Calculated properties

Sn3Sr2Ba2Si5 (Cm), (001)-plane biaxial strain: -3% | DFT (r2SCAN) | maximum distance from Ba to its first-shell neighbors: 3.547 angstrom | lattice strain perpendicular to the (001) planes: 3.468 %
InAg (P4/mmm), (001)-plane biaxial strain: +3.6% | DFT (LDA) | volume: 19.6 Å3/atom
Mo5ZrN6 (C2/m) | PET-OMAD-S (machine-learned potential) (remark: without LO-TO splitting) | highest Γ-point phonon frequency: 617 cm⁻¹
Ti3ZrO8 (C222) | LDA+U | calculated band gap: 2.57 eV
InBP2 (P-4m2) | DFT (PBEsol) | G_VRH: 55.69 GPa | E_Hill: 141.1 GPa | elastic constant C11: 177.5 GPa | elastic constant C12: 39.40 GPa | elastic constant C13: 70.27 GPa | elastic constant C33: 201.3 GPa
SrBaO4 (I422) | DFT (PBEsol) | volume: 14.9 Å3/atom
Al2CuTa (I4/mmm) | DFT (PBEsol) | lowest zone-center optical phonon frequency (negative if imaginary): 61.61 cm⁻¹
Ag21V2Ti5 (P-3m1) | DFT (PBE) | formation energy from the elements: 0.25 eV atom⁻¹
niobium disulfide, 2D sheet | DFT (PBE) | WF: 5.33 eV
wurtzite InAs (P63mc) | r2SCAN+D3(BJ) | G_VRH: 28.57 GPa | E_Hill: 73.86 GPa | elastic constant C11: 101.2 GPa | elastic constant C12: 44.02 GPa | elastic constant C13: 31.54 GPa; vs experiment: InAs (F-43m): shear modulus 28 GPa, Young's modulus 74 GPa
MgHgSeTe (R3m), +4.5% shear, axes [11-20] and [0001] | PBE0@PBE | calculated smallest direct gap: 1.640 eV
nickel monoaluminide (C2/m), (010)-plane biaxial strain: +1% | DFT (PBEsol) | volume: 12.3 Å3/atom; vs experiment: unstrained NiAl (Pm-3m): volume 11.96 Å³/atom (diffraction)
PdNi (P-6m2), no spin | DFT (PBE) | volume: 13.3 Å3/atom
Al3Pt2 (P-3m1), (0001)-plane biaxial strain: -2.4% | MACE-MPA-0 (machine-learned potential) | lowest zone-center optical phonon frequency (negative if imaginary): 104.3 cm⁻¹
NiRuGeSi (Pm), constrained to the CoNiGeSi lattice | DFT (PBEsol) (remark: doubtful) | near-Fermi-level density of states (DOS, window half-width ≈ 0.2 eV): 0.223 states/eV per atom
Zn2CdNiO4 (Amm2) | PET-OMat-S (machine-learned potential) | volume: 14.0 Å3/atom
tetragonal PTO | DFT (PBE) | calculated smallest direct gap: 2.566 eV
cubic perovskite calcium hafnate (Pm-3m), pressure: 6 GPa | DFT (PBE) | volume: 13.5 Å3/atom
Ti2HfC3 (P-3m1) | MACE-MPA-0 (machine-learned potential) (remark: without LO-TO splitting) | highest Γ-point phonon frequency: 644 cm⁻¹
Nb3TaAs2P2 (Cm), (010)-plane biaxial strain: +0.75% | DFT (PBEsol) | cell length a: 12.03 angstrom | b: 3.352 angstrom | unit cell dimension c: 6.806 angstrom | crystallographic density D_x: 8.476 g/cm³ | average nearest-neighbour interatomic distance: 2.551 angstrom | shortest bond length from Nb to its first coordination sphere: 2.531 angstrom
YAgNF (P3m1) | TPSS | near-Fermi-level density of states (DOS, window half-width ≈ 0.2 eV): 0.295 states/eV per atom | Fermi-surface average of v_F: 2.512 10⁵ m/s
MgHgS2 (P4/mmm) | DFT (r2SCAN) | near-Fermi-level density of states (DOS, window half-width ≈ 0.2 eV): 0.190 states/eV per atom | Fermi-surface average of v_F: 5.129 10⁵ m/s | G_VRH: 30.36 GPa | E_Hill: 80.75 GPa | elastic constant C11: 129.5 GPa | elastic constant C12: 47.19 GPa
RuCS (Pmn21), (100)-plane biaxial strain: -2.4% | DFT (PBE) | volume: 11.5 Å3/atom
SnHfSi2O8 (Pm) | vdW-DF-cx | calculated smallest direct gap: 2.193 eV